(001)-oriented Ge₂Si₃ surface (space group C2/m), hydrogen-terminated film, 5.3 Å thick
functional: PBE0@PBE
ionization potential: 6.04 eV

(111)-oriented α-Li₂O surface, slab thickness = 5.3 Å
functional: RPBE
ionization potential: 3.71 eV

(110)-oriented B3 MgSe surface, slab thickness = 12.6 Å
functional: RPBE
ionization potential: 6.12 eV

Bi₂S₃, 2D slab
functional: PBE0@PBE
ionization potential: 7.23 eV

4H-Ge (space group P63/mmc), (0001) surface, 6.7 Å film, hydrogen-capped
functional: DFT (PBE)
ionization potential: 4.67 eV

(110)-oriented rock-salt BaTe surface (space group Fm3̄m), slab thickness = 4.9 Å
functional: HSE06 hybrid DFT
ionization potential: 4.90 eV
observed: BaTe (cubic, Fm-3m): ionisation energy 4.8 eV (298 K, photoelectric threshold)

InSe (space group R3m), 2D slab, number of layers: 1
functional: PBEsol+D3
ionization potential: 5.99 eV

(112̄0)-oriented Al₂PAs surface (space group R3m), slab thickness = 3.9 Å
functional: PBE+D3
ionization potential: 5.82 eV

HfO₂, slab model of the (100) surface, thickness of about 12 Å, with substitution of the outermost O by Se
functional: DFT (PBEsol)
ionization potential: 5.29 eV

Pb2SeTe (space group P4mm), (110) surface, 9.5 Å film
functional: DFT (PBEsol)
ionization potential: 4.54 eV

(112̄0)-oriented In₂GaAs₂Sb surface (space group P3m1), slab thickness = 6.5 Å
functional: DFT (PBE)
ionization potential: 4.80 eV

(100)-oriented GaAl₂AsSb₂ surface (space group Imm2), slab thickness = 8.5 Å
functional: HSE03
ionization potential: 5.25 eV

(110)-oriented BeTe surface (space group F4̄3m), slab thickness = 6.0 Å
functional: DFT (PBEsol)
ionization potential: 5.43 eV

ScSbSeTe₂ (space group Cm), 2D slab, number of layers: 1
functional: DFT-LDA
ionization potential: 4.97 eV

(112̄0)-oriented rhombohedral Al₄C₃ surface, slab thickness = 5.0 Å
functional: WC
ionization potential: 4.60 eV

(100)-oriented Ga₂AlAs₃ surface (space group Imm2), slab thickness = 10.1 Å
functional: HSE06@PBE
ionization potential: 5.44 eV

Ga5P3As2 (space group R3m), (11-20) surface, 5.9 Å film
functional: HSE03
ionization potential: 5.58 eV

Ga₂TeSe (space group R3m), 2D slab, 3-layer slab
functional: HSE06@PBE
remark: doubtful
ionization potential: 5.64 eV

Mg2Zn3S3Se2 (space group R3m), (11-20) surface, 5.9 Å film
functional: PW91
ionization potential: 5.96 eV

(112̄0)-oriented InGaSe₃ surface (space group R3c), slab thickness = 6.8 Å
functional: r2SCAN meta-GGA
ionization potential: 6.06 eV

(112̄0)-oriented Al₂NP surface (space group R3m), slab thickness = 5.2 Å
functional: DFT (PBE)
ionization potential: 5.20 eV

(010)-oriented InGa₃AsPSb₂ surface (space group Cm), slab thickness = 6.3 Å
functional: r2SCAN meta-GGA
ionization potential: 5.04 eV

W3S4Se2 (space group Cm), sheet, 2 layers
functional: DFT-LDA
remark: doubtful
ionization potential: 4.96 eV

tetragonal SrTiO3 (space group I4/mcm), (100) surface, 11.1 Å film
functional: HSE06 hybrid DFT
ionization potential: 7.19 eV
observed: SrTiO3 (cubic perovskite, Pm-3m): ionisation energy 7.5 eV ((001) face, photoelectron spectroscopy)

hexagonal diamond Sn (space group P63/mmc), (10-10) surface, 11.9 Å film, hydrogen-capped
functional: PBE+D3
ionization potential: 4.42 eV

(112̄0)-oriented TiSi₃C₄ surface (space group P3m1), slab thickness = 7.8 Å
functional: DFT-LDA
ionization potential: 4.96 eV

(111)-oriented vacancy-ordered double perovskite Rb₂PdCl₆ surface, slab thickness = 5.7 Å
functional: HSEsol
ionization potential: 7.74 eV

BiSbSe₃ (space group R3m), 2D slab, number of layers: 1
functional: HSE06+D3(BJ)
remark: doubtful
ionization potential: 6.10 eV

(100)-oriented rock-salt GeTe surface (space group Fm3̄m), slab thickness = 18.0 Å
functional: DFT (PBE)
remark: doubtful: the cells may differ in a second way, such as a distortion that only some of them made, so their differences needn't come from the stated change
ionization potential: 4.21 eV

(100)-oriented LaAlTe₃ surface (space group I4̄m2), slab thickness = 8.8 Å
functional: DFT (PBEsol)
ionization potential: 5.61 eV

(100)-oriented InGaS₂ surface (space group Pmn2₁), slab thickness = 7.5 Å
functional: HSE06@PBE
ionization potential: 6.41 eV

rock-salt NaCl (space group Fm-3m), (110) surface, 9.9 Å film
functional: PBE+D4
ionization potential: 6.22 eV
observed: NaCl (Fm-3m): ionisation energy 8.54 eV (photoelectric threshold)